DFT results

PET-MAD-S 1.6 (machine-learned potential) run on Pt5Pd (Cmmm), +3% [001]/[100] shear strain finished: minimum optical phonon frequency ω_min at the Γ point (imaginary modes negative) = 92.28 cm-1
DFT-PBEsol run on SnGe2SiO8 (Immm) (remark: doubtful: two programs disagree under PBEsol) finished: minimum optical phonon frequency ω_min at the Γ point (imaginary modes negative) = 124.5 cm-1
DFT-PBEsol run on Al5Zn (P-6m2) finished: minimum optical phonon frequency ω_min at the Γ point (imaginary modes negative) = 31.83 cm-1, ab-plane electron-phonon resistivity at 300 K = 4.908 μΩ cm, phonon contribution to the c-axis resistivity at 300 K = 4.457 μΩ cm, electron-phonon mass enhancement parameter λ = 0.513, 300 K electron mean free path = 13.90 nm
DFT-PBEsol run on Fe2CuAl3 (P4/mmm), -1.5% uniaxial strain along [110] finished: minimum optical phonon frequency ω_min at the Γ point (imaginary modes negative) = 146.7 cm-1
DFT-PBEsol run on wurtzite BP finished: minimum optical phonon frequency ω_min at the Γ point (imaginary modes negative) = 209.6 cm-1
hybrid DFT (HSE06) run on AgInCl4 (I-4) (remark: doubtful: it relaxed to a cell whose proportions differ from the given one's by over 8%) finished: minimum optical phonon frequency ω_min at the Γ point (imaginary modes negative) = 28.05 cm-1
LC-ωPBE run on Ag2ZnSnS4 (I-4), at 4 GPa finished: minimum optical phonon frequency ω_min at the Γ point (imaginary modes negative) = 28.31 cm-1
hybrid DFT (HSE06) run on KLa2NbO6 (C2/m), (001) plane strained biaxially by -1% finished: minimum optical phonon frequency ω_min at the Γ point (imaginary modes negative) = 95.43 cm-1
HISS run on NiAs-type PdTe, uniaxial strain ε = -0.75% along [0001] finished: minimum optical phonon frequency ω_min at the Γ point (imaginary modes negative) = 76.40 cm-1
DFT-PBEsol run on MgTa2O6 (P42/mnm) finished: minimum optical phonon frequency ω_min at the Γ point (imaginary modes negative) = 31.54 cm-1, one-third of the trace of the high-frequency dielectric tensor = 5.137, long-wavelength refractive index n∞ averaged over polarisation directions = 2.266, ne − no = 0.100; vs expt.: refractive index = 2.07 (in the basal plane, direct focusing in a polarizing microscope)
EAM (force field) run on TiCu5 (Cmmm) (remark: doubtful: it relaxed to a cell whose proportions differ from the given one's by over 8%) finished: minimum optical phonon frequency ω_min at the Γ point (imaginary modes negative) = 90.81 cm-1
DFT (r2SCAN) run on In2Al3As3P2 (Imm2), P = 8 GPa finished: minimum optical phonon frequency ω_min at the Γ point (imaginary modes negative) = 46.94 cm-1, one-third of the trace of the high-frequency dielectric tensor = 8.498, long-wavelength refractive index n∞ averaged over polarisation directions = 2.915
HSEsol run on CaAgZnSi2 (I-4m2), (001) plane strained biaxially by +1.5% finished: minimum optical phonon frequency ω_min at the Γ point (imaginary modes negative) = 86.44 cm-1
PET-OMAD-S (machine-learned potential) run on PdNiGe (P4/nmm), (110) plane strained biaxially by +0.75% finished: minimum optical phonon frequency ω_min at the Γ point (imaginary modes negative) = 84.29 cm-1
DFT (r2SCAN) run on Li7TaO6 (R3), (11-20) plane strained biaxially by -1.5% finished: minimum optical phonon frequency ω_min at the Γ point (imaginary modes negative) = 183.6 cm-1, one-third of the trace of the high-frequency dielectric tensor = 3.242, long-wavelength refractive index n∞ averaged over polarisation directions = 1.800
PET-MAD-S 1.6 (machine-learned potential) run on Ca2CdSe2F2 (P-4m2) finished: minimum optical phonon frequency ω_min at the Γ point (imaginary modes negative) = 59.89 cm-1